Simulation summary

When RuCoNiSi6 [P3m1] is calculated with GGA-PBEsol, the unit cell dimension a is 3.823 Å, the lattice constant c is 9.518 Å, the ρ_calc is 5.336 g/cm3 and the average nearest-neighbor distance ⟨d_NN⟩ is 2.315 Å.
When rutile (titania) (-1.5% biaxial strain in the (001) plane) is calculated with r²SCAN, the volume per atom is 10.2 Å3/atom. Experimentally, unstrained TiO2 (P42/mnm) has a volume of 10.38 Å³/atom (diffraction).
When Ge2BC2 [I4/mmm] is calculated with r2SCAN+SOC, the volume per atom is 12.3 Å3/atom.
We ran DFT-LDA on WTaSiN [Pmm2] and found that its calculated band-gap energy is 0.00 eV.